| crystal | space group | case | method | remark | result | expt. |
|---|---|---|---|---|---|---|
| CsTlLu2Se4 | No. 10 | - | HSEsol | - | mean atomic volume 29.1 Å³ per atom | - |
| K8Li8Cd3S11 | I-4m2 | - | r2SCAN+rVV10 | - | E_f -1.30 eV per atom | - |
| Al3PSe3 | Cc | - | DD-RSH-CAM with spin-orbit coupling | - | calculated band gap 2.70 eV | - |
| YReB2 | No. 62 | - | r2SCAN | - | B p partial density of states at the Fermi level 0.024 per eV per atom of any kind | - |
| NaTl2BiF6 | C2/c | - | r2SCAN+rVV10 | - | mean atomic volume 17.1 Å³ per atom | - |
| LiScSe2 | No. 12 | gap: HSE06, wavelength: 589, thickness: 500 | r2SCAN+D4 with independent particles and HSE06's gap, where absorption reaches 1 per μm | by direct transitions alone, 0.87 eV above the indirect gap | E(α = 1 μm⁻¹) 2.30 eV | - |
| AuGaTe2 | No. 72 | - | r2SCAN | - | E_f -0.30 eV per atom | - |
| YbU2ON2 | I4/mmm | - | HSE06 | - | electronic band gap at the HSE06 level 0.00 eV | - |
| K6Co4O11 | C2/m | - | r2SCAN+U | - | mean atomic volume 17.6 Å³ per atom | - |
| Sc2Pt | Fddd | - | PBE | - | ρ 7.59 g cm⁻³; ΔE vs. competing phases 97 meV atom⁻¹; cohesive energy per atom 5.47 eV per atom; DOS at E_F 1.13 per eV per atom | - |
| Li2MgGeS4 | Pmn21 | - | PBE | - | mean atomic volume 21.2 Å³ per atom | - |
| Cu3Ni2O5 | P1 | - | r2SCAN | - | E_f -0.89 eV per atom | - |
| CuMnF4 | No. 12 | - | r2SCAN | - | ρ 4.42 g cm⁻³; ΔE vs. competing phases -17 meV atom⁻¹; cohesive energy per atom 4.15 eV per atom | - |
| MgMnCl4 | P2/m | element: Mn | PBEsol+U+V | - | mean U_LR 4.98 eV; mean extended Hubbard parameter V for metal–ligand pairs (linear response) 0.03 eV; d-state share of the valence band edge calculated with PBEsol+U+V 20 % | - |
| Li3MnScO3F2 | No. 156 | - | r2SCAN+U | - | mean atomic volume 10.1 Å³ per atom | - |
| NH4SiBr3 | No. 161 | - | r2SCAN+rVV10 | - | net magnetization 0.00 Bohr magnetons per atom | - |
| YWN3 | No. 40 | start: r²SCAN | G0W0 from r2SCAN | - | smallest direct quasiparticle gap from G0W0 on top of r2SCAN 2.60 eV; direct QP gap minus fundamental QP gap (G_0W_0 from r2SCAN) 0.17 eV | - |
| γ-Fe2SiO4 | No. 227 | element: Fe | PBEsol+U+V (U and V by linear response) | - | PBEsol+U+V band gap 3.54 eV | - |
| Heusler Co2MnSn | - | - | r2SCAN | - | E_f -0.13 eV per atom | formation enthalpy = -62.41 kJ/mol (powder, 298 K, high-temperature direct synthesis calorimetry) |
| Sc5CAs3 | No. 193 | - | r2SCAN | the magnetic order is undecided | largest atom-resolved magnetic moment 0.14 μ_B; μ_0M 0.03 T; absolute value of the spin polarization at E_F 4 %; FM stabilisation energy against the most favourable competing order 1 meV per magnetic atom | - |
| NiPdSi | Pnma | no spin | r2SCAN | - | shear modulus 65 GPa; modulus of elasticity in tension 177 GPa | - |
| TlLuSe2 | No. 166 | - | r2SCAN+rVV10 | - | ρ 8.06 g cm⁻³; ΔE vs. competing phases 16 meV atom⁻¹ | - |
| Cs2AgNbSe4 | No. 82 | - | r2SCAN+rVV10 | - | mean atomic volume 35.0 Å³ per atom | Cs2AgNbSe4 (Fddd): volume = 34.89 Å³/atom (diffraction) |
| RaMnO2 | No. 63 | - | r2SCAN+rVV10 | - | mean atomic volume 17.3 Å³ per atom | - |